Calculated properties

compound & space group & system & observed & theory & result \\
\hline
Hf2N2S & Immm & - & - & r2SCAN+rVV10 & net magnetization 0.0 μB per atom \\
Zr5In2C3 & R-3m & - & - & r²SCAN & calculated band gap E_g 0.0 eV \\
RbLa2Mn2O7 & I4/mmm & - & - & r²SCAN & mean atomic volume 13 Å^3/atom \\
Pt3Bi2S2 & I213 & - & - & GGA-PBEsol & net magnetization 0.0 μB per atom \\
AsSe2 & C2 & - & - & r2SCAN with independent particles and HSE06's gap, at long wavelengths & IPA birefringence Δn(0) in the static limit 0.569; index of refraction n(λ → ∞) at the independent-particle level 3.17 \\
MgBe2Te3 & Cmc21 & temperature: 900, bands: hse06, carriers: electrons, doping: 19 & - & phonons at Γ and the response to a field (r2SCAN+rVV10) & static permittivity entered in the AMSET transport calculation 8.2; effective phonon energy for polar optical scattering 44 meV \\
V4AlSiC2 & P-6m2 & - & - & r²SCAN & enthalpy of formation -0.6 eV atom⁻¹ \\
ThIr2Si2 & P4/nmm & - & - & r²SCAN & modulus of elasticity in shear 92 GPa; Young's modulus (Y) 241 GPa \\
α-SnSe & Pnma & - & SnSe (Fm-3m): volume 27.27 Å³/atom (diffraction) & r2SCAN+rVV10 & mean atomic volume 27 Å^3/atom \\
Ga2PbTe & I-42d & - & - & r2SCAN+rVV10 & modulus of elasticity in shear 22 GPa; Young's modulus (Y) 56 GPa \\
Bi4Nb2O11 & P-1 & - & - & r²SCAN & mean atomic volume 15 Å^3/atom \\
Na3Zn2SbO6 & C2/m & - & - & HSE & calculated band gap E_g 4.0 eV \\
SnTa2Se4 & Imm2 & (010) face & - & r2SCAN+rVV10 & work function φ 3.6 eV \\
HfSb2 & P4/nmm & (110) face & - & r2SCAN+rVV10 & work function φ 4.6 eV \\
ScSbSe2 & R-3m & - & - & r2SCAN+rVV10 & net magnetization 0.0 μB per atom \\
EuRhIn2 & Cmcm & (041) surface & - & r²SCAN & γ_surf 0.9 J m-2 \\